First-principles data

Within B3LYP, tetragonal Tl2ScAlF8 in No. 139 (remark: doubtful: it includes the strain energy of another functional's geometry) is found to have a ΔH_mix relative to TlAlF4 (P4/mmm) and TlScF4 (P4/mmm) of -8.103 meV atom⁻¹. Within PBE, neutral antisite germanium on the silicon sublattice (site 1 of 3) in rhombohedral GeSi7 in No. 146 (32-site supercell) is found to have an average outward breathing displacement of the defect's nearest neighbours of 0.054 Å and a largest displacement of a host atom of 0.062 Å. Sb substituting for Bi (site 6 of 8) in Bi8TeSe3 in P3m1 (1 in 32) was studied in PBE+D3(BJ), where its cell length a equals 4.209 Å, its lattice parameter c equals 24.20 Å, its average distance from the impurity site to the 6 nearest atoms equals 3.222 Å and its change in average atomic volume equals -0.283 %. monoclinic Ti3Al8 in No. 12 was studied in PBE, where its average distance d_avg from Ti to the 12 nearest atoms equals 2.841 Å. Within PBE, the (001) surface of tetragonal scheelite BiVO4 in I41/a (5.8 Å film) is found to have an EA of 4.64 eV. Nitrogen replacing carbon (site 1 of 4) in trigonal GeSi4C4Sn in No. 156 (substituted fraction x = 1/12) was studied in PBE, where its substitutional energy equals 0.28 eV. Within PBE+D3(BJ), a neutral lithium interstitial in wurtzite cadmium(II) sulfide in No. 186 (36-atom supercell, Cd-rich conditions) (remark: doubtful: it includes the strain energy of another functional's geometry) is found to have a defect formation energy of -0.12 eV. Within PBEsol+D3, a sheet of Bi2Sb2Se3Te3 in Pm (2 layers) (remark: doubtful) is found to have an EA of 5.10 eV. Ga substituting for Li in Li in P-3m1 (1 in 72) was studied in PBEsol, where its cell length a equals 3.048 Å, its lattice parameter c equals 4.986 Å, its average distance from the impurity site to the 12 nearest atoms equals 2.900 Å and its change in average atomic volume equals -1.627 %. Within r2SCAN, a neutral germanium vacancy defect (next to 3 Ge and 1 Si) in trigonal Ge3Si2C in No. 156 (24-site supercell) (remark: doubtful) is found to have a mean density of states in a window of roughly ±0.4 eV centred on EF of 0.209 states/eV per atom. rosiaite-type calcium metaantimonate was studied in PBE, where its average volume per atom equals 13.9 Å³ per atom. Measurements on CaSb2O6 (P-31m) find a volume of 13.27 Å³/atom (294 K, diffraction). Within MACE-MPA-0 (machine-learned potential), trigonal CoNi2Si6 in No. 164 is found to have an average volume per atom of 13.3 Å³ per atom. Within r2SCAN, the (100) face of orthorhombic Ag3Al in No. 59 (slab thickness = 4.6 Å) is found to have a calculated Eg of 0.00 eV. Within PBEsol, Cu3Au-type MnNi3 is found to have an average volume per atom of 10.8 Å³ per atom. In the lab, it shows a volume of 11.60 Å³/atom (diffraction). Within PBE, a neutral palladium vacancy defect in C15 SrPd2 (24-atom supercell, Pd-rich conditions) (remark: doubtful: it includes the strain energy of another functional's geometry) is found to have a defect formation energy of 1.63 eV. The (110) face of zinc-blende boron phosphide (slab thickness = 14.4 Å) was studied in HSE06, where its calculated Eg equals 1.16 eV. As measured, bulk BP (F-43m) has a band gap of 2.1 eV (indirect). Within PBEsol, the (11-20) face of anti-CdI2-type argentous oxide (slab thickness = 7.7 Å) is found to have a calculated Eg of 0.00 eV. In experiments on bulk Ag2O (Pn-3m), the band gap is 1.2 eV (approximate value). tetragonal FeS (ferrous sulfide) in No. 129 was studied in MACE-MPA-0 (machine-learned potential) (remark: doubtful: it includes the strain energy of another functional's geometry), where its ΔHf equals -0.50 eV/atom. As measured, FeS (troilite, P-62c) has a formation enthalpy of -100.96 kJ/mol, or -0.52319 eV/atom (298.15 K). The (10-10) surface of CoCu in P-3m1 (8.6 Å film) was studied in PBEsol, where its average nearest-neighbor distance ⟨dNN⟩ equals 2.415 Å, its separation of the film's two opposite outermost atomic planes equals 7.084 Å and its shortest interatomic distance equals 2.350 Å. Within PET-OMAD-S (machine-learned potential), the (010) face of orthorhombic TlVO3 (thallium metavanadate) in No. 57 (slab thickness = 16.4 Å) is found to have a γ_surf of 0.22 J/m2. A neutral Sn vacancy (site 2 of 2) in Sn2SiGe3 in P3m1 (24-atom cell, from the pure elements) was studied in PBEsol, where its defect formation energy equals 2.17 eV. HfTe5 in Cmcm was studied in PBE+D3(BJ), where its average volume per atom equals 31.7 Å³ per atom. As measured, HfTe5 (Cmcm) has a volume of 32.95 Å³/atom (diffraction). Within PBE, tetragonal Mg6HgSn in No. 123 is found to have a cell length a of 4.413 Å and a lattice parameter c of 9.100 Å. Within SevenNet-l3i5+D3(BJ) (machine-learned potential), orthorhombic BaTa2O6 (barium metatantalate) in No. 55 (remark: without LO-TO splitting) is found to have a top zone-centre optical mode of 810 cm-1. Within r2SCAN, a (111)-oriented slab of Fe3Pt (about 9 Å thick, with osmium in place of the outermost iron) is found to have a mean density of states in a window of roughly ±0.2 eV centred on EF of 0.936 states/eV per atom, a DOS spin polarization near EF of -5.57 % and a largest atomic spin magnetic moment of 3.036 Bohr magnetons. trigonal Ni2GaAl2 in No. 156 was studied in LDA, where its stiffness matrix element C33 equals 345.6 GPa and its stiffness matrix element C44 equals 88.18 GPa. The (11-20) face of trigonal HgZnSSe in No. 156 (slab thickness = 4.0 Å) was studied in HSEsol, where its ionization potential (IP) equals 6.59 eV. YTaSe2S4 in Pm was studied in r²SCAN+D3(BJ), where its mean nearest-neighbour distance of S equals 2.204 Å and its mean nearest-neighbour distance of Se equals 2.482 Å. Within PBE, phosphorus replacing antimony in cuprostibite (dicopper antimonide) (substituted fraction x = 1/8) is found to have a mean density of states in a window of roughly ±0.4 eV centred on EF of 0.302 states/eV per atom. The (11-20) face of trigonal LiSbTe2 in No. 164 (slab thickness = 6.4 Å) was studied in PBEsol, where its average nearest-neighbor distance ⟨dNN⟩ equals 2.879 Å, its separation of the film's two opposite outermost atomic planes equals 4.088 Å and its shortest interatomic distance equals 2.799 Å. Barium replacing potassium in tetragonal KLaTi2O6 in No. 123 (substituted fraction x = 1/4) was studied in r2SCAN, where its cell length a equals 3.928 Å, its lattice parameter c equals 7.841 Å, its average distance from the impurity site to the 12 nearest atoms equals 2.834 Å and its change in average atomic volume equals 1.169 %. Within SCAN, a neutral tungsten vacancy defect in tetragonal W2Ge3 in No. 139 (25-site supercell) is found to have a mean density of states in a window of roughly ±0.4 eV centred on EF of 0.524 states/eV per atom.